First-principles data

We ran r²SCAN+U on K2Mn7Fe4O22H2 (No. 12) and found that its theoretical band gap is 0.82 eV.
We ran HSE06 on Al4In3KSe8 (No. 1) and found that its theoretical band gap is 1.76 eV.
When RuN2O7 (No. 10) (spin polarisation off) is calculated with r²SCAN+rVV10, the theoretical band gap is 0.05 eV.
When ZrNH (No. 216) is calculated with HSE06, the theoretical band gap is 2.70 eV.
When VNb2S4 (No. 51) is calculated with HSE06, the theoretical band gap is 0.80 eV.
We ran r²SCAN+rVV10 on CoGeS4 (No. 2) and found that its theoretical band gap is 0.75 eV.
When Sc3WN5 (P-1) is calculated with r2SCAN, the theoretical band gap is 1.06 eV.
When TaGaC (Ama2) is calculated with r2SCAN, the theoretical band gap is 0.00 eV.
We ran HSE06 on SiNF (No. 29) and found that its theoretical band gap is 7.22 eV.
We ran r²SCAN+U on Ti3SiO6 (No. 29) and found that its theoretical band gap is 1.09 eV.
We ran r2SCAN on Ga3ScO3 (No. 12) and found that its theoretical band gap is 0.00 eV.
We ran r²SCAN+rVV10 on ScPdTe3 (No. 166) and found that its theoretical band gap is 0.00 eV.
When Rh3ScO6 (No. 148) is calculated with r2SCAN, the theoretical band gap is 1.22 eV.
When CuNi2Si2 (No. 15) is calculated with r2SCAN, the theoretical band gap is 0.00 eV.
We ran GW (G₀W₀@HSE06) on zinc-blende CdS (F-43m) (start: HSE06) and found that its theoretical band gap is 2.62 eV. When it is measured, the band gap is 2.4 eV (sphalerite).
We ran r2SCAN on Rb2ThIrO6 (R3) and found that its theoretical band gap is 0.96 eV.
We ran r2SCAN on Bi2CaSiO6 (No. 14) and found that its theoretical band gap is 3.53 eV.
When AlGeSe (No. 10) is calculated with HSE06, the theoretical band gap is 1.29 eV.
When Cu3FeGaRh3O9 (P3m1) is calculated with r²SCAN+U+rVV10, the theoretical band gap is 1.03 eV.
When Sr3Sc2O6 (R-3c) is calculated with HSE06, the theoretical band gap is 5.21 eV.
We ran HSE06 on W6TiO2N10 (No. 12) and found that its theoretical band gap is 0.82 eV.
When ReMgN3 (No. 67) is calculated with HSE06, the theoretical band gap is 1.25 eV.
We ran r2SCAN on Ir2AgO5 (No. 51) and found that its theoretical band gap is 0.00 eV.
We ran HSE06 on MgTe (F-43m) and found that its theoretical band gap is 3.28 eV. In the lab, it shows a band gap of 3.5 eV (quoted in the Experimental column of Table 1).
When In3Li (No. 62) is calculated with r2SCAN, the theoretical band gap is 0.00 eV.
We ran HSE06 on NaAg2Cu2Fe5Se10 (P222) and found that its theoretical band gap is 1.64 eV.
We ran r²SCANh on Nb2TaN5 (No. 36) and found that its theoretical band gap is 1.89 eV.
When Sn4Pd3Co2Ti4 (No. 137) is calculated with r2SCAN, the theoretical band gap is 0.00 eV.
When NbFeCaSrO6 (No. 15) is calculated with r²SCANh, the theoretical band gap is 1.95 eV.
When As2O3 (R3m) is calculated with HSE06+D3, the theoretical band gap is 4.45 eV. As measured, As2O3 (phase not stated) has a band gap of 4.0 eV (approximate value).
We ran HSE06 on Mg3Te2S (P42/mmc) and found that its theoretical band gap is 2.66 eV.
When MgZn3S4 (C2) is calculated with HSE06, the theoretical band gap is 2.96 eV. Experiment gives Zn0.75Mg0.25S (alloy, P63mc) a band gap of 3.95 eV (film, 300 K, optical transmission).